compound	symmetry	case	method	remark	average volume per atom [Å3/atom]	lab value
IrCo4Al7	Pmmm	-	PET-OMat-S (machine-learned potential)	-	15	-
rhombohedral ordered AlP0.5As0.5	R3m	+2.4% biaxial strain in the (0001) plane	WC	-	22	-
tetragonal bismuth oxysulphide	I4/mmm	-	DFT-PBEsol	-	17	-
cubic ordered Ge0.125Si0.875	P-43m	-1.5% biaxial strain in the (001) plane	GFN1-xTB (tight binding)	-	22	-
inverse perovskite barium lithium fluoride	-	-	DFT (LDA)	-	12	-
trigonal ordered HgSe0.5Te0.5	P3m1	-	DFT-PBE	-	34	-
rhombohedral ordered Ta1.5Nb1.5Ge	R32	-0.75% uniaxial strain along [0001]	DFT-PBEsol	-	17	-
rhombohedral AuSbTe2	R3m	-1.5% biaxial strain in the (11-20) plane	PET-OMAD-S (machine-learned potential)	-	26	-
tellurium-I	-	+1.6% uniaxial strain along [11-20]	PET-OMat-S (machine-learned potential)	doubtful: it relaxed to a cell whose proportions differ from the given one's by over 8%	35	unstrained Te (P3121): volume 33.94 Å³/atom (diffraction)
Pb2NbZrO6	P4/mmm	-1% biaxial strain in the (001) plane	DFT (r2SCAN)	-	14	-
cubic cesium zinc chloride Cs4ZnCl6	Im-3m	+1.5% uniaxial strain along [001]	PET-OMat-S (machine-learned potential)	-	44	-
rhombohedral intermetallic Zr2FeAu3	R-3m	-	PET-OMat-S (machine-learned potential)	-	18	-
cubic tungsten(VI) sulfide	Pm-3m	-	GFN1-xTB (tight binding)	-	25	-
cadmium thiochromite thiospinel	-	spins ferromagnetic	DFT (LDA)	-	18	CdCr2S4 (Fd-3m): volume 19.05 Å³/atom (diffraction)
tetragonal scandium gallium aluminum nitride ScGa2AlN4	P-42m	-	DFT (r2SCAN)	-	12	-
orthorhombic HfSnSi2O8	Immm	-	PBEsol+U	-	10	-